Simulation summary

Q: What does DFT-LDA give for Cs2Li4Br3Cl3 (space group I222)?
A: The energy of mixing ΔE_mix (reference states: CsLi2Br3 and CsLi2Cl3, both in space group P-4m2) is 4.116 meV atom⁻¹.

Task: estimate the r2SCAN+SOC result for Cs2GaF5 (space group P4/mmm).
Answer: ΔH_f -3.06 eV/atom

Q: What does r²SCAN give for CsIrS2 (space group R-3m)?
A: The CBM effective mass is 0.41 m₀.

Q: What does GGA-PBEsol give for CsMgAgTe2 (space group I-4m2)?
A: The orientationally averaged effective hole mass (harmonic average) is 0.420 m₀, the shear modulus (VRH average) is 12.58 GPa, the Young's modulus E in the Hill approximation is 31.94 GPa, the elastic modulus C11 is 51.98 GPa and the elastic modulus C12 is 9.75 GPa.

Q: What does r²SCAN give for PdAgN2 (space group R-3m)?
A: The average volume per atom is 12.6 Å^3/atom.

Task: estimate the GGA-PBEsol result for CaF2 (space group Fm-3m) (shear strain of +2.25% between the [110] and [001] directions).
Answer: calculated lowest direct band-gap energy E_dir 7.496 eV
Experiment gives unstrained CaF2 (fluorite, Fm-3m) a smallest direct gap of 11.7 eV (single crystal, Γ15-Γ1 interband transition, above exciton peak, reflection spectra).

Q: What does HSE give for TaSi3CGe3 (space group R3m)?
A: The average volume per atom is 18.9 Å^3/atom.

Task: estimate the HSE result for LiMoOsAl (space group F-43m) (-2.4% isotropic strain within the (001) plane).
Answer: density of states within about 0.2 eV of the Fermi energy 0.052 states/eV per atom, energy relative to the unstrained structure 14.35 meV atom⁻¹ and mean biaxial stress (tension positive) -7.094 GPa

Task: estimate the r²SCAN result for Au3Cu (space group P4/mmm).
Answer: ρ_ph(300 K) in the ab plane 3.123 uOhm cm, e-ph resistivity at 300 K (I ∥ c) 3.554 uOhm cm, λ_ep 0.220 and mean free path of electrons at 300 K 27.43 nm
Experimentally, Au3Cu (disordered fcc (A1), Fm-3m) has a resistivity of 2.3 μΩ cm (298 K, phonon part only, residual resistivity subtracted).

Task: estimate the GGA-PBEsol result for Ta4Pd5Pt (space group Cmmm).
Answer: density of states within about 0.4 eV of the Fermi energy 0.655 states/eV per atom, shear modulus (VRH average) 88.00 GPa, Young's modulus E in the Hill approximation 233.4 GPa, maximum zone-centre phonon frequency ω_max of the modelled cell 208.0 1/cm, energy of mixing ΔE_mix (reference states: Ta2Pd3 and Ta2Pt3, both in space group I4/mmm) -24.54 meV atom⁻¹ and Poisson's ratio from the Hill-averaged bulk and shear moduli 0.326

Q: What does PBEsol+D3(BJ) give for ordered ZnS0.2Se0.8 (space group R3m)?
A: The ΔH_f is -0.65 eV/atom.

Q: What does MACE-MPA-0 (machine-learned potential) give for FeIn (space group P4/mmm)?
A: The average volume per atom is 16.5 Å^3/atom.

Q: What does PET-MAD-S 1.6 (machine-learned potential) give for TiIrP (space group P-62m)?
A: The shear modulus (VRH average) is 91.65 GPa, the Young's modulus E in the Hill approximation is 238.4 GPa, the elastic modulus C11 is 388.4 GPa, the elastic modulus C12 is 140.4 GPa, the elastic modulus C13 is 142.0 GPa and the elastic modulus C33 is 227.6 GPa.

Task: estimate the MS-PBEl result for Pb2AlTaO6 (space group Pmm2).
Answer: CBM effective mass 0.43 m₀

Task: estimate the MACE-MPA-0 (machine-learned potential) result for ordered Mg0.25Hg0.75S0.5Te0.5 (space group R3m) (+2% isotropic strain within the (0001) plane).
Answer: lowest optical phonon frequency at Γ (imaginary shown as negative) 20.51 1/cm

Task: estimate the GGA-PBEsol result for 2H-SiC (shear strain of +3% between the [1-100] and [11-20] directions).
Answer: lowest optical phonon frequency at Γ (imaginary shown as negative) 250.8 1/cm, average high-frequency dielectric constant 7.156 and mean long-wavelength refractive index 2.675
In the lab, unstrained SiC (2H, P63mc) shows a refractive index of 2.6686 (at 500 nm). In the lab, unstrained SiC (P63mc) shows an electronic permittivity of 6.51 (in the basal plane, long-wavelength limit of Cauchy fit to measured indices).

Task: estimate the r2SCAN+D3(BJ) result for ordered GaTe0.75Se0.25 (space group P3m1).
Answer: lowest optical phonon frequency at Γ (imaginary shown as negative) 16.79 1/cm

Q: What does rVV10 give for Sb3P (space group P-1)?
A: The density of states within about 0.2 eV of the Fermi energy is 0.072 states/eV per atom.

Q: What does evGW0@PBEsol give for CdZnGeO4 (space group Imma)?
A: The calculated lowest direct band-gap energy E_dir is 2.136 eV.

Task: estimate the SCAN result for PtPd5As (space group P4/mmm).
Answer: average volume per atom 15.4 Å^3/atom

Q: What does PBEsol+SOC give for Ba2VO4 (space group I4/mmm) (+2% biaxial strain in the (100) plane)?
A: The net spin moment is 0.11 μB/atom.

Task: estimate the r²SCAN result for CuSiSbS (space group R3m) (remark: doubtful).
Answer: phonon thermal conductivity along the c-axis at 300 K 8.679 W m⁻¹ K⁻¹

Q: What does HSE give for In8SnPb (space group C2/m)?
A: The ΔH_f is 0.02 eV/atom.

Task: estimate the r²SCAN result for ordered Cs3TeSe0.5S0.5 (space group P3).
Answer: lowest optical phonon frequency at Γ (imaginary shown as negative) 39.80 1/cm

Task: estimate the DFT-LDA result for Cu2CdSiSTe3 (space group Cm).
Answer: ΔH_f -0.15 eV/atom

Q: What does r²SCAN give for ScSi2 (space group I41/amd)?
A: The average volume per atom is 17.3 Å^3/atom.
In experiments on ScSi2 (P6/mmm), the volume is 15.02 Å³/atom (diffraction).

Task: estimate the GGA-PBEsol result for Ta3W2N5 (space group P-6m2) (with the lattice vectors of Ta3Nb2N5) (remark: doubtful).
Answer: electron-phonon resistivity at 300 K 118.6 uOhm cm

Task: estimate the DFT-LDA result for Pd2InHf (space group P4/mmm) (on the lattice of Pd2InAl).
Answer: density of states within about 0.2 eV of the Fermi energy 0.680 states/eV per atom and ⟨v_F⟩ 4.555 10⁵ m/s

Task: estimate the rVV10 result for ZrCo2Al (space group I4/mmm).
Answer: net spin moment 0.25 μB/atom
When ZrCo2Al (L2_1, Fm-3m) is measured, the saturation moment per atom is 0.15 μB.

Task: estimate the HSE06+D3(BJ) result for YLu2F3Br6 (space group C2/m) (uniaxial strain ε = +0.5% along [001]).
Answer: calculated lowest direct band-gap energy E_dir 4.983 eV, energy relative to the unstrained structure 0.078 meV atom⁻¹ and uniaxial stress (tension positive) 0.187 GPa

Q: What does r²SCAN give for MgRhZn (space group Amm2) (+3% isotropic strain within the (100) plane)?
A: The lowest optical phonon frequency at Γ (imaginary shown as negative) is 87.21 1/cm.

Task: estimate the r²SCAN result for Ca2AlNbO6 (space group I4/m) (remark: doubtful).
Answer: orientationally averaged effective hole mass (harmonic average) 1.812 m₀